Computed values

Ag2BrCl (Cmmm) by PBEsol (remark: doubtful) → relative permittivity εr (electronic contribution, averaged over directions) 4.325, polarization-averaged long-wavelength refractive index 2.080
CaPbHfZrO6 (Cm) by r2SCAN → heat of formation -3.16 eV atom⁻¹
CsNa2BN2 (I4/mmm) by r2SCAN → calculated Eg (direct) 3.036 eV
KTlTeSe4 (Cm), +2.4% biaxial strain in the (001) plane by r2SCAN → cell volume per atom 31.4 A^3/atom
Ti2Sn (P6_3/mmc), P = 12 GPa by PBEsol → calculated bandgap energy 0.00 eV
CaScCu2Pb2 (P-3m1) by r2SCAN+SOC → DOS near EF (about ±0.2 eV) 0.398 states/eV per atom
Ru2PtNi (Pmm2) by HSE06 (remark: doubtful: it includes the strain energy of another functional's geometry) → heat of formation 0.08 eV atom⁻¹
rock-salt GaN (Fm-3m), -1% uniaxial strain along [001] by r2SCAN → E_strain 0.821 meV per atom, σ (uniaxial, tension positive) -2.692 GPa
PtRh2Zn (Cmmm) by PBEsol → min. optical phonon freq. at Γ (imag. as negative) 76.03 cm^-1
LaScMo10 (I4/mmm) by r2SCAN → heat of formation 0.19 eV atom⁻¹
Ba4SbTe2Br (I4/mmm) by vdW-DF-cx (remark: doubtful) → effective mass of electrons 0.31 m0
SrMgIn4Pd2 (Immm) by SevenNet-0 (machine-learned potential) → B0 55 GPa
Mo4W3Al (Pmmm) by PBEsol → electrical resistivity at 300 K 25.1 uOhm cm
Mg2Hg2SSe3 (P3m1), under biaxial strain of -2% in the (10-10) plane by HSE06 → min. optical phonon freq. at Γ (imag. as negative) 20.42 cm^-1
SnSi7 (I-42m), -3% biaxial strain in the (001) plane, other dimensions held by PBEsol (remark: doubtful: the gap is so narrow that the bands may be crossed or inverted) → calculated bandgap energy 0.05 eV
TiZnNi6 (Cmmm) by r2SCAN → calculated bandgap energy 0.00 eV
LiMgPtSn (F-43m) by HSE06 → cell volume per atom 16.6 A^3/atom [expt.: volume 16.36 Å³/atom (diffraction)]
Cs2RbKH4 (P4/mmm) by HSE06 → heat of formation -0.17 eV atom⁻¹
Y3Zn2CdIn6 (C2/m), -1% strain applied along the [010] axis by PBEsol → DOS near EF (about ±0.4 eV) 0.356 states/eV per atom, E_strain 0.766 meV per atom, σ (uniaxial, tension positive) -1.198 GPa
CsNa2RhCl6 (R-3), P = 2 GPa by MN12-SX → calculated Eg (direct) 4.380 eV
Ag3SbTe3 (R3c) by HSE06 → heat of formation -0.14 eV atom⁻¹
In2GaPSb2 (P3m1) by PET-OMat-S (machine-learned potential) → cell volume per atom 30.9 A^3/atom
La2Cr2O3S2 (I4/mmm) by r2SCAN+SOC (remark: not the ground state) → net spin moment 0.89 μB/atom
BaMgAl (I4/mmm) by r2SCAN+SOC → cell volume per atom 32.0 A^3/atom
Mg3Au2Zn (P4/mmm) by LAK → DOS near EF (about ±0.2 eV) 0.258 states/eV per atom
Al2AsSb (P-4m2), under biaxial strain of +2.4% in the (001) plane by r2SCAN (remark: without LO-TO splitting) → ω_max(Γ) 350 cm^-1
InNiSb (F-43m) by r2SCAN+rVV10 → cell volume per atom 19.8 A^3/atom
O (P4_2/mnm), P = 3 GPa by HSE06+D3 → calculated bandgap energy 3.19 eV
L12 VRh3, +2.4% strain applied along the [001] axis by HISS → calculated bandgap energy 0.00 eV
InGaP2 (P3m1), -2.25% strain applied along the [1-100] axis by r2SCAN → average Poisson strain 0.549 %
LaYO4 (Cm) by r2SCAN → cell volume per atom 14.1 A^3/atom
NaBiO2 (C2/c) by r2SCAN → calculated Eg (direct) 1.534 eV